DFT results

[r²SCAN] MnAu4 [I4/m]: cell volume per atom = 17.1 A^3/atom
[GW (G₀W₀@r2SCAN)] HgAl2Te4 [I-4], start: r²SCAN: theoretical band gap Eg = 2.30 eV
[r²SCAN] NdFeNi3B [Cmmm] (remark: 4f moments left out): largest atomic magnetic moment = 2.43 Bohr magnetons, saturation magnetization = 0.00 T, unsigned degree of spin polarisation at EF = 0.0 %, energy by which FM order is favored over the best competing order = -9 meV per magnetic atom
[r2SCAN+rVV10] potassium gallium ruthenium oxide (KGaRu2O6) [C2/m]: ΔEf = -1.47 eV per atom
[r²SCAN] YCu3(OH)6Cl3 [P-3m1]: total magnetic moment per atom = 0.00 μ_B/atom
[r²SCAN] EuTh(BO3)2 [R-3]: ΔEf = -3.21 eV per atom
[r²SCAN] gadolinium vanadium carbide (GdVC2) [P63/mmc]: ΔEf = -0.47 eV per atom
[HSE] C3S2Cl4 [Cmcm]: theoretical Eg^dir = 2.42 eV
[r²SCAN] Gd6IrAu2 [P-62m]: theoretical density = 10.72 g cm⁻³, energy relative to the most stable decomposition products = 25 meV/atom, cohesive energy = 4.85 eV per atom, N(EF) = 0.84 per eV per atom
[r²SCAN] cesium lead tantalum oxide (Cs2PbTa2O7) [Imm2]: elastic shear modulus = 36 GPa, Young's modulus = 89 GPa
[r2SCAN+rVV10] Sr3Fe2O5Cl2 [I4/mmm]: ΔEf = -2.61 eV per atom
[r²SCAN] MgPdHg [P-3m1]: compression modulus = 95 GPa
[r2SCAN with spin-orbit coupling] cubic double perovskite caesium silver indium bromide: Eg (r2SCAN+SOC) = 0.74 eV; vs experiment: optical gap 2.36 eV (powder, diffuse reflectance)
[r2SCAN+U] Ni4Sb2O9 [Cc]: theoretical band gap Eg = 1.76 eV
[HSE] cesium manganese fluoride (CsMnF4) [P4/n]: theoretical band gap Eg = 3.55 eV
[r²SCAN] Y2O2(SO4) [C2/c]: cell volume per atom = 11.8 A^3/atom
[r²SCAN] hafnium vanadium fluoride (HfVF6) [Fm-3m]: theoretical density = 4.25 g cm⁻³, energy relative to the most stable decomposition products = 0 meV/atom, cohesive energy = 5.73 eV per atom
[r2SCAN+U] tetragonal scheelite bismuth vanadium tetraoxide [I41/a]: theoretical density = 7.05 g cm⁻³, energy relative to the most stable decomposition products = -60 meV/atom; vs experiment: BiVO4 (pucherite, Pbcn): density 6.57 g/cm³
[r2SCAN+rVV10] cesium lithium gold sulfide (Cs3Li2Au3S4) [P2/m]: theoretical band gap Eg = 2.08 eV
[HSEsol] LiSrSeF [P4/nmm]: total magnetic moment per atom = 0.00 μ_B/atom
[GGA-PBE] Pt4CuAl3 intermetallic [Cmmm]: total magnetic moment per atom = 0.00 μ_B/atom
[r2SCANh] Li4NCl [R-3m]: ΔEf = -1.01 eV per atom
[r²SCAN] strontium yttrium nickel germanide (SrYNiGe3) [Cmmm]: total magnetic moment per atom = 0.00 μ_B/atom
[r²SCAN] tetragonal dimolybdenum boride [I4/mcm]: ΔEf = -0.33 eV per atom; vs experiment: formation enthalpy -25.5 kcal/mol, or -0.369 eV/atom (298 K)
[r²SCAN] ordered Cs0.2K0.8F [I4/mmm]: cell volume per atom = 20.9 A^3/atom
[r2SCAN+D4] SOCl2 [Cm]: theoretical density = 2.01 g cm⁻³, energy relative to the most stable decomposition products = 8 meV/atom
[r2SCAN with spin-orbit coupling, self-consistent] Rb2ReI2Cl4 [I4/m]: self-consistent r2SCAN magnetocrystalline anisotropy constant K = -1.07 MJ/m³, self-consistent r2SCAN magnetic anisotropy energy per magnetic atom = -1.909 meV
[HSE] Sr2TiSiN4 [I-4]: cell volume per atom = 14.4 A^3/atom
[r²SCAN] NaCl [P42/mnm]: cell volume per atom = 30.5 A^3/atom; vs experiment: NaCl (Fm-3m): volume 22.42 Å³/atom (295 K, diffraction)
[r2SCAN+rVV10] Rb3Te2S [P-62m]: cell volume per atom = 42.1 A^3/atom
[r2SCAN+rVV10] KPbNbTcO6 [P4mm]: ΔEf = -2.20 eV per atom
[r2SCAN+rVV10] cesium iridium chloride (CsIrCl5) [P2/c]: theoretical density = 4.64 g cm⁻³, energy relative to the most stable decomposition products = 36 meV/atom, cohesive energy = 3.33 eV per atom